B20 NiSi [#198], +1.2% uniaxial strain along [111] | r²SCAN | atomic volume 11 A^3/atom [expt.: unstrained NiSi (Pnma): volume 12.09 Å³/atom (diffraction)]
WCu2Ni [#47] | SOGGA (remark: doubtful) | Fermi velocity averaged over the Fermi surface 3.531 10⁵ m/s
Heusler MgPd2In, on the lattice of TiPd2In | rVV10 (remark: without LO-TO splitting) | ω_max(Γ) 237 1/cm
AlTaO4 [#13] | r²SCAN | Hill-averaged shear modulus G_H 113.3 GPa | VRH Young's modulus 292.6 GPa | Poisson's ratio (Hill) 0.291 | polycrystalline P-wave velocity 7.167 km/s | aggregate shear-wave velocity V_S 3.892 km/s
Hf3Pt3Ge2C [#119], on the lattice of Ti3Pt3Ge2C | HSE06 | calculated bandgap 0.9 eV
Mg2ZrS3O [#8] | MACE-MPA-0 (machine-learned potential) | atomic volume 21 A^3/atom
ScTaN2O [#46] | r²SCAN | atomic volume 12 A^3/atom
FeCoNi4 [#25] | HSE06 | calculated bandgap 0.0 eV
Hg3Ga3Te2SeI3 [P31m] | rVV10 | atomic volume 33 A^3/atom
Mg4CuZn [#97] | PBEsol | room-temperature resistivity 5 micro-ohm cm
RhIn2 [#36], +3% uniaxial strain along [001], other dimensions held | r²SCAN | average nearest-neighbour interatomic distance 2.705 Å | shortest In–neighbor distance in the first coordination shell 2.694 Å | longest In–neighbour distance in the first coordination sphere 2.756 Å
YLaIrZn [#216] | MACE-MPA-0 (machine-learned potential) | atomic volume 23 A^3/atom
Cd3AlB8 [#191] | MS-B86bl | formation enthalpy 0.3 eV per atom
antiperovskite Co3InN | r²SCAN | ρ 9.105 g cm⁻³ | average nearest-neighbour interatomic distance 2.068 Å | lattice parameter a 3.820 Å | ⟨d_NN⟩ (Co site, 2-fold coordination) 1.910 Å [expt.: a = 3.854 Å (powder diffraction)]
B1 BaO, +1% biaxial strain in the (001) plane, other dimensions held | LDA | E_strained − E_unstrained 2.316 meV atom⁻¹ | average of the two in-plane principal stresses (tension taken as positive) 1.930 GPa
YPb2 [P21/m] | r²SCAN+SOC | atomic volume 28 A^3/atom [expt.: YPb2 (Cmcm): volume 27.77 Å³/atom (diffraction)]
LaPdZnPb2 [#119] | r²SCAN+SOC | electronic DOS in a window of about ±0.2 eV centered on the Fermi energy 0.291 states/eV per atom
Zr2RuRh [#225] | HSE06 | electronic DOS in a window of about ±0.2 eV centered on the Fermi energy 0.726 states/eV per atom | Fermi velocity averaged over the Fermi surface 4.364 10⁵ m/s
KLiTe [#187] | optPBE-vdW | elastic stiffness coefficient c33 30.04 GPa | elastic stiffness coefficient c44 8.25 GPa | Poisson's ratio (Hill) 0.231 | polycrystalline P-wave velocity 3.440 km/s | aggregate shear-wave velocity V_S 2.034 km/s | θ_D from the mean sound velocity 210.7 K
Ba2SrNa [#99] | PBEsol | electronic DOS in a window of about ±0.2 eV centered on the Fermi energy 1.380 states/eV per atom | Fermi velocity averaged over the Fermi surface 2.139 10⁵ m/s | Hill-averaged shear modulus G_H 4.62 GPa | VRH Young's modulus 11.91 GPa | free-carrier plasma energy averaged over all directions 2.132 eV | free-carrier plasma energy in the ab plane 2.333 eV
ordered Ba0.5Sr1.5MgAs2 [#8] | HSE06 | calculated direct gap E_g,dir 1.685 eV
Rb2TiBr4Cl2 [I4/mmm] | r²SCAN | ω_max(Γ) of the simulation cell 343.1 1/cm | E_mix (ref. Rb2TiBr6 and Rb2TiCl6, both Fm-3m) 2.226 meV atom⁻¹
Y3ZrO [#221] | LAK | formation enthalpy -1.1 eV per atom
HgAlSe [#187] | r²SCAN | lattice parameter a 3.721 Å | lattice constant c 14.07 Å | ρ 6.034 g cm⁻³ | average nearest-neighbour interatomic distance 2.684 Å
Ga6P4AsSb [P3m1] | HISS | atomic volume 22 A^3/atom
Ta3Nb3As3SbP2 [#5] | r²SCAN+SOC (remark: doubtful: it includes the strain energy of another functional's geometry) | E_mix (ref. TaNbAsP and TaNbAsSb, both Imm2) 44.26 meV atom⁻¹
LaGa2Al2 [#69] | PBEsol | calculated bandgap 0.0 eV
Y3Au2Ge [#123] | PET-MAD-S 1.6 (machine-learned potential) | elastic stiffness coefficient c44 24.53 GPa | Poisson's ratio (Hill) 0.379 | polycrystalline P-wave velocity 3.416 km/s | aggregate shear-wave velocity V_S 1.510 km/s | θ_D from the mean sound velocity 178.1 K
Hf6NiPt [#200] | r²SCAN | electronic DOS in a window of about ±0.2 eV centered on the Fermi energy 1.085 states/eV per atom
KMnF2Cl2 [#123] | PBEsol (remark: without LO-TO splitting) | ω_max(Γ) 460 1/cm
SnCd5Se5Te [#156], on the lattice of SnGe5Se5Te | HISS | calculated bandgap 0.0 eV
BaEu4Ca [P4/mmm] | r²SCAN | aggregate shear-wave velocity V_S 1.269 km/s | θ_D from the mean sound velocity 116.3 K